Co9 Ta2 W1, (0001)-oriented film, about 12 Å thick ({111} on the underlying cubic axes), with Rh for the outermost Co by r²SCAN => work function Φ 5.21 eV
Ge3 S1 Se1 Te1 [Cm] by r²SCAN+rVV10 (remark: doubtful: it includes the strain energy of another functional's geometry) => E_form -0.14 eV per atom
Mg1 Pb1 Se3 Sn1 [C2] by mTASK => optical absorption threshold at 10 per micron 2.144 eV, 589 nm reflectivity 35.57 %, 589 nm refractive index 3.908, Im(ñ) at 589 nm 0.417, 193 nm refractive index 1.251, Im(ñ) at 193 nm 1.581
lithium oxide (001) [P42/mnm], 12.2 Å film by HISS => calculated band gap 5.15 eV [measured: bulk Li2O (Fm-3m): band gap 8.0 eV (single crystal)]
α-magnesium sesquicarbide (001), 7.4 Å film by AM05 => calculated direct gap Eg,dir 1.296 eV
C1 N4 Nb1 Ti4 (110) [I4/mmm], 8.5 Å film by PET-OMAD-S (machine-learned potential) => surface energy σ 1.33 J m-2
HfCrAl4 [Pmma], neutral N interstitial, 24-atom cell by r²SCAN => density of states within about 0.4 eV of the Fermi energy 0.395 states/eV per atom, electron spin polarization in an energy window around EF -21.92 %, total spin magnetic moment of the cell 6.018 Bohr magnetons, maximum local spin moment 1.733 Bohr magnetons
Hf5 Se4 (110) [I4/m], 7.3 Å film by r²SCAN (remark: doubtful) => density of states within about 0.2 eV of the Fermi energy 0.287 states/eV per atom
Cu1 Ni4 Sc1 [F-43m], neutral Cu(Ni), 24-atom cell by r²SCAN => density of states within about 0.4 eV of the Fermi energy 0.870 states/eV per atom
Pd3 Te2, (010)-oriented film, about 11 Å thick by GAM => calculated band gap 0.00 eV
C3 Sc4 [I-43d], Y(Sc), 1 in 32 by r²SCAN => substitution energy 0.77 eV
WTiMo2Te8 [P1], neutral Te vacancy (site 2 of 8), 24-atom cell by r²SCAN+rVV10 => mean radial shift ⟨Δr⟩ of the defect's first neighbours (negative if inward) 0.294 Å, displacement d_max of the most displaced host atom 0.577 Å
Cu2CrS4 [I-42m], sheet, 2 layers by r²SCAN+rVV10 => cleavage energy Ecl 0.37 J m-2
Cs1 Lu1 Te2 [P63/mmc] by MS1 => electron effective mass m* 0.44 mₑ
Cl6 K1 Na2 Sb1 [R3], neutral V(Cl) (4-fold site), 30-atom cell by r²SCAN (remark: doubtful) => calculated widest gap in the density of states around EF 1.307 eV
Cd1 S1 Se1 Zn1 [Pm], neutral Se(S) (site 2 of 4), 32-atom cell by LDA => calculated widest gap in the density of states around EF 0.550 eV, calculated E_LUMO − E_HOMO 0.550 eV [measured: Cd0.5Zn0.5S0.5Se0.5 (wurtzite, P63mc): band gap 2.45 eV (film, 300 K, optical transmission)]
Nb1 O4 V1 [Pmc21] by r²SCAN (remark: doubtful: the cell and its end members may not have kept one structure) => formation energy referenced to the Pnma phases of VO2 and NbO2 -130.0 meV per atom
Mo1 Se3 Ta1 Te1 [Pmm2], neutral V(Te), 24-atom cell, from the pure elements by PET-MAD-S 1.6 (machine-learned potential) (remark: doubtful: it includes the strain energy of another functional's geometry) => defect formation enthalpy ΔHf 2.43 eV
Br5 Cl1 Li1 Rb1 Sn1 [P1] by r²SCAN => E_form -1.43 eV per atom
P2 Sb1 Sn4 [R-3m] by r²SCAN+SOC (remark: doubtful: it includes the strain energy of another functional's geometry) => E_form 0.05 eV per atom
Ni3 Ta1 [P63/mmc], vanadium substitutional on Ta, 1 in 6 by PET-OMat-S (machine-learned potential) => substitution energy 0.57 eV
Hf6 In2 S1 [Fm-3m] by PBEsol => lowest q = 0 optical phonon frequency ν_opt (minus sign if imaginary) 66.10 cm-1
Cu2 In2 Sb1 [C2/m] by r²SCAN => calculated band gap 0.00 eV
Sc2AsTe [P63/mmc], (11-20) surface, 3.9 Å film by r²SCAN => work function Φ 4.14 eV
Mo2VSe5Te [Cm], sheet, 1 layer by HSE12s => maximum local spin moment 1.638 Bohr magnetons
Al3 Co2 Ti1 [P4/mmm] by MACE-MPA-0 (machine-learned potential) => bulk modulus B 170 GPa
ZnSn2Bi [R3m] by PET-MAD-S 1.6 (machine-learned potential) => E_form 0.16 eV per atom
Hf5TiN5 [C2/m], (100) surface, 14.1 Å film by PBEsol => work function Φ 3.36 eV
ScZrZn2 [Fm-3m] by PET-MAD-S 1.6 (machine-learned potential) => average volume per atom 18.5 Å³/atom
Hg1 S1 Se1 Zn1 (010) [Pm], 14.1 Å film by r²SCAN => valence band maximum below the vacuum level 5.76 eV
aluminum niobate (110) [C2/c], 8.6 Å film by HSEsol => valence band maximum below the vacuum level 7.30 eV
Sb3 Sc4 Se1 [Pmm2], neutral V(Se), 32-atom cell by HSE06 => density of states within about 0.4 eV of the Fermi energy 0.341 states/eV per atom